Calculated properties

PBEsol run on monoclinic ZrPbO4 (space group P2/c) finished: volume = 13.1 Å3/atom
r2SCAN run on tetragonal PdRh3 (space group P4/mmm) finished: volume = 14.0 Å3/atom
r2SCAN run on tetragonal AlCuGeSe4 (space group I-4) finished: volume = 23.4 Å3/atom
optB88-vdW run on orthorhombic germanium(II) sulfide finished: volume = 21.7 Å3/atom; vs experiment: volume = 20.48 Å³/atom (diffraction)
r2SCAN run on tetragonal VTaO5 (space group P4/n) finished: volume = 13.0 Å3/atom; vs experiment: VTaO5 (Pnma): volume = 16.19 Å³/atom (diffraction)
r2SCAN run on orthorhombic Zn2PtHf (space group Cmcm) finished: volume = 16.2 Å3/atom
HSE06 run on monoclinic Ti12Zr4PbBa15O48 (space group Cm), no spin finished: volume = 13.3 Å3/atom
r2SCAN+rVV10 run on monoclinic Ga2MgTe2Se2 (space group C2) finished: volume = 28.5 Å3/atom
rev-vdW-DF2 run on YSbOS2 (space group P4/nmm) finished: volume = 20.3 Å3/atom
r2SCAN run on orthorhombic Sn15Pt16CrMg32 (space group Fmm2) finished: volume = 19.4 Å3/atom
r2SCAN run on CaGdAl4 (space group F-43m) finished: volume = 20.8 Å3/atom
r2SCAN+U run on triclinic Ti7MnSi8O28 (space group P1) finished: volume = 11.1 Å3/atom
r2SCAN+rVV10 run on tetragonal AlMg2AgS4 (space group I-42m) finished: volume = 21.7 Å3/atom
r2SCANh run on trigonal Mn3Cs6Cl14 (space group P3) finished: volume = 37.8 Å3/atom
r2SCAN+rVV10 run on monoclinic AuSe2 (space group P21/m) finished: volume = 22.9 Å3/atom
r2SCAN run on orthorhombic Ir3Zr2Hf (space group Immm) finished: volume = 18.1 Å3/atom